Simulation summary

1. orthorhombic Cu$_{2}$SiSe$_{3}$ in Imm2, no. 44: r2SCAN atomic volume 20.7 Å³ per atom
2. tetragonal Mn$_{7}$Ir in I4/mmm, no. 139: PBEsol (remark: doubtful) atomic volume 11.3 Å³ per atom
3. monoclinic CuAgGa$_{2}$O$_{4}$ in P2/m, no. 10: PBEsol atomic volume 11.4 Å³ per atom
4. BiGaTe3 in Cmc21: rVV10 atomic volume 36.0 Å³ per atom
5. rhombohedral Ti$_{3}$Si$_{4}$C$_{7}$ in R3m, no. 160, under biaxial strain of -2% in the (10-10) plane: BEEF-vdW atomic volume 11.3 Å³ per atom
6. rhombohedral magnesium zirconate (MgZrO$_{3}$) in R-3c, no. 167: MACE-MPA-0+D3(BJ) (machine-learned potential) atomic volume 12.2 Å³ per atom
7. monoclinic K$_{2}$CaIBr$_{3}$ in Cm, no. 8: PBEsol atomic volume 34.0 Å³ per atom
8. hexagonal TaRuGe in P-6m2, no. 187: PET-MAD-S 1.6 (machine-learned potential) atomic volume 15.3 Å³ per atom
9. rhombohedral Ag$_{2}$GeTeO$_{6}$ in R3, no. 146: r2SCAN atomic volume 12.9 Å³ per atom
10. tetragonal MgInAlTe$_{4}$ in I-4, no. 82, uniaxial strain ε = -1% along [100]: PBEsol atomic volume 32.8 Å³ per atom
11. Cd2GaBiO6 in R3: PBEsol atomic volume 12.2 Å³ per atom
12. tetragonal C$_{2}$HgN$_{2}$ in I-42d, no. 122, under 1 GPa pressure: HSE06+D3(BJ) atomic volume 18.8 Å³ per atom; vs experiment: C2HgN2 (I-42d) at ambient pressure: volume = 20.90 Å³/atom (diffraction)
13. LiSnAs in R-3m, -2% biaxial strain in the (10-10) plane: PBEsol atomic volume 21.1 Å³ per atom
14. rhombohedral Pb$_{4}$STe$_{3}$ in R-3m, no. 166: LDA atomic volume 30.0 Å³ per atom
15. orthorhombic Zn$_{3}$STe$_{2}$ in Imm2, no. 44: HSE06 atomic volume 25.7 Å³ per atom
16. tetragonal Ni$_{4}$ZnAl$_{3}$ in P4/mmm, no. 123: PBEsol atomic volume 11.7 Å³ per atom
17. Ni4GeSi in P4/mmm: r2SCAN atomic volume 12.7 Å³ per atom
18. hexagonal ScInCu$_{2}$O$_{4}$ in P-6m2, no. 187, (2,2) superlattice: PET-MAD-S 1.6 (machine-learned potential) atomic volume 13.2 Å³ per atom
19. hexagonal Al$_{3}$P$_{2}$As in P6$_{3}$mc, no. 186: GFN1-xTB (tight binding) atomic volume 21.4 Å³ per atom
20. cubic barium fluoride in Fm-3m, no. 225, initially fluorite-type: PBEsol atomic volume 19.2 Å³ per atom; vs experiment: volume = 19.86 Å³/atom (diffraction)
21. tetragonal Hf$_{3}$TaC$_{4}$ in P4/mmm, no. 123: r2SCAN atomic volume 12.1 Å³ per atom
22. tetragonal KAuC$_{2}$ in P4$_{2}$/mmc, no. 131: PET-OMat-S (machine-learned potential) atomic volume 26.4 Å³ per atom
23. tetragonal SrCdBiF in P4/nmm, no. 129: r2SCAN atomic volume 24.6 Å³ per atom
24. rhombohedral Al$_{7}$N$_{2}$P$_{4}$As in R3m, no. 160: PBEsol atomic volume 17.7 Å³ per atom
25. rhombohedral zirconium(IV) nitride (Zr$_{3}$N$_{4}$) in R-3m, no. 166, under biaxial strain of -0.8% in the (0001) plane: PBEsol atomic volume 11.9 Å³ per atom; vs experiment: unstrained Zr3N4 (I-43d): volume = 10.94 Å³/atom (diffraction)
26. tetragonal AgAlSiSe$_{4}$ in I-4, no. 82: r2SCAN+D3(BJ)+SOC atomic volume 24.1 Å³ per atom
27. IrAg2CuAl4 in P3m1, -1.6% uniaxial strain along [11-20]: r2SCAN atomic volume 15.6 Å³ per atom
28. tetragonal RhPt in P4/mmm, no. 123: HSE06 atomic volume 14.3 Å³ per atom
29. trigonal Si$_{7}$Ge$_{9}$ in P3m1, no. 156, uniaxial strain ε = +1.6% along [0001]: PBEsol atomic volume 21.7 Å³ per atom
30. trigonal In$_{2}$Ga$_{2}$As$_{3}$Sb in P3m1, no. 156, uniaxial strain ε = +1.6% along [1-100]: PBEsol atomic volume 27.1 Å³ per atom
31. tetragonal Cd$_{2}$SnSiP$_{4}$ in I-4, no. 82: PET-OMat-S (machine-learned potential) atomic volume 23.9 Å³ per atom
32. NiAs-type TiSe in P63/mmc, +1% biaxial strain in the (11-20) plane: HSE06 atomic volume 16.8 Å³ per atom; vs experiment: unstrained TiSe (P63/mmc): volume = 17.06 Å³/atom (diffraction)